## Co2Ag2In3Al3 (space group Pm), biaxial ε∥ = -1.5%, (001) plane
vdW-DF-C09 results
atomic volume: 17.5 Å³/atom

## zinc-blende GaP (space group F-43m)
GW (G₀W₀@PBE) results
computed band gap Eg: 2.20 eV
measured: band gap 2.26 eV (zinc blende, indirect)

## KLaSiS4 (space group P2_1/m), under uniaxial strain of -1% in the [100] direction
HSE06@PBE results
computed lowest direct bandgap: 3.875 eV

## ordered Sc0.6In0.4N (space group R-3m), under uniaxial strain of +1% in the [0001] direction
PBEsol results
strain averaged over the two transverse directions: -0.193 %

## Zn6S3SeTe2 (space group P3m1)
HSE06@PBE results
computed band gap Eg: 1.23 eV

## W2MoO9 (space group Cmmm), under uniaxial strain of -1% in the [010] direction
HSE06@PBE results
computed lowest direct bandgap: 2.614 eV

## ordered ZnSe0.5Te0.5 (space group R3m)
PET-OMAD-S (machine-learned potential) results
frequency of the lowest Γ-point optical mode (negative values denote imaginary frequencies): 43.49 cm-1

## Cd4Ca4As3PCl4 (space group P-6m2), biaxial ε∥ = -0.5%, (0001) plane
PBE results
unit cell dimension a: 9.332 Å
lattice constant c: 6.068 Å
density: 3.656 g/cm³
nearest-neighbor distance averaged over all atoms: 2.677 Å
shortest P–X distance (X in the first shell): 2.626 Å
maximum distance from P to its first-shell neighbors: 2.626 Å

## BaSrHf2O6 (space group P4/mmm), +1.5% biaxial strain in the (001) plane
HSE06@PBE results
computed band gap Eg: 5.34 eV

## SnGe (space group P63mc)
GFN1-xTB (tight binding) results
atomic volume: 28.3 Å³/atom

## InBN2 (space group P-4m2), ε = +1.5% along [110], all other strain components zero
PET-MAD-S 1.6 (machine-learned potential) results
remark: without LO-TO splitting
highest Γ-point phonon frequency: 890 cm-1

## Ni2SO (space group P4/mmm)
PBE results
remark: doubtful
D(E) averaged from about 0.2 eV below to about 0.2 eV above EF: 0.801 states/eV per atom
average Fermi velocity: 4.750 10⁵ m/s

## Pb2TiSnO6 (space group P4/mmm)
MACE-MPA-0+D3(BJ) (machine-learned potential) results
VRH shear modulus G: 85.54 GPa
VRH Young's modulus: 219.7 GPa
elastic constant C11: 288.2 GPa
elastic constant C12: 118.3 GPa
elastic constant C13: 109.1 GPa
elastic constant C33: 279.1 GPa

## ordered In0.5Ga0.5Se, nanosheet, at the lattice parameters of InGaS2
HSE03 results
computed band gap Eg: 2.27 eV

## InGaPAs (space group Pmm2), biaxial ε∥ = -0.5%, (100) plane
PBE results
remark: without LO-TO splitting
highest Γ-point phonon frequency: 309 cm-1

## AgAuV2O4 (space group Ama2)
r²SCAN results
maximum site-projected spin moment: 1.830 Bohr magnetons

## PbHfNP, nanosheet, both in-plane lattice constants changed by -3%
PBE results
remark: doubtful
total energy per atom referenced to zero strain: 10.32 meV per atom
average in-plane stress (tensile positive): -1.850 N/m

## Mg2MoB6 (space group P6/mmm)
WC results
remark: doubtful: it includes the strain energy of another functional's geometry
E_f: -0.28 eV atom⁻¹

## Ge2Si (space group I4/mmm)
PBEsol results
atomic volume: 17.4 Å³/atom

## lanthanum scandate (space group P3m1), at the lattice parameters of LaYO3
B3LYP results
computed lowest direct bandgap: 5.453 eV
measured: unstrained LaScO3 (Pnma): band gap 6.0 eV (onset of optical conductivity)

## indium fluoride (space group Pm-3m), (110) biaxial strain, ε∥ = -3%, ε⊥ = 0
LDA results
remark: doubtful
frequency of the lowest Γ-point optical mode (negative values denote imaginary frequencies): 61.21 cm-1

## MnFeNi6 (space group P4/mmm), biaxial ε∥ = -1.2%, (110) plane
PBE results
atomic volume: 11.1 Å³/atom

## HgZn4S3Se2 (space group Cm), biaxial ε∥ = -2%, (0001) plane
WC results
remark: doubtful: the gap is so narrow that the bands may be crossed or inverted
computed band gap Eg: 0.09 eV

## LiSb2NbO6 (space group P4mm)
PBE+D3(BJ) results
CBM effective mass: 0.61 mₑ

## W4S7Se (space group Pm), +1% uniaxial strain along [010], other dimensions held
rev-vdW-DF2 results
computed band gap Eg: 0.82 eV

## In2AlP2As (space group Imm2)
PBEsol results
directionally averaged hole effective mass (harmonic mean): 0.172 mₑ

## InAlO3 (space group R3c)
SevenNet-0 (machine-learned potential) results
remark: without LO-TO splitting
highest Γ-point phonon frequency: 649 cm-1

## AlPb2VO6 (space group Amm2)
PET-MAD-S 1.6 (machine-learned potential) results
frequency of the lowest Γ-point optical mode (negative values denote imaginary frequencies): 50.36 cm-1

## CdSnO3 (space group R32)
MACE-MPA-0 (machine-learned potential) results
VRH shear modulus G: 47.31 GPa
VRH Young's modulus: 127.4 GPa
elastic constant C11: 225.1 GPa
elastic constant C12: 132.7 GPa
elastic constant C13: 90.13 GPa
elastic constant C33: 186.4 GPa

## In4Al2As5Sb (space group P1)
PET-OMat-S+D3(BJ) (machine-learned potential) results
compression modulus: 55 GPa

## Li2NiO2 (space group Immm)
r²SCAN results
remark: without LO-TO splitting
highest Γ-point phonon frequency: 635 cm-1

## B2 cobalt aluminide
AM05 results
D(E) averaged from about 0.2 eV below to about 0.2 eV above EF: 0.495 states/eV per atom
average Fermi velocity: 3.110 10⁵ m/s